Simulation summary

formula & symmetry & case & functional & remark & highest-frequency Γ mode without LO–TO splitting [cm-1] & lab value \\
\hline
OsRu3Sb8 & C2/m & - & PET-OMat-S (machine-learned potential) & without LO-TO splitting & 231 & - \\
MoP & P-6m2 & -2.25% biaxial strain in the (0001) plane & CHGNet 0.3.0 (machine-learned potential) & without LO-TO splitting & 246 & unstrained MoP (P-6m2): highest zone-centre phonon = 409 cm⁻¹ (single crystal, Raman at room temperature) \\